According to LDA, monoclinic VW2CN2 (C2, monoclinic) (at 15 GPa) has a calculated band gap of 0.00 eV.
According to rVV10, monoclinic phosphorus (P2/m, monoclinic) (-0.5% uniaxial strain parallel to [010]) (remark: doubtful: the gap is so narrow that the bands may be crossed or inverted) has a calculated band gap of 0.09 eV. Experimentally, unstrained P (orthorhombic black phosphorus (A17), Cmce) has a band gap of 0.28 eV (optical spectroscopy).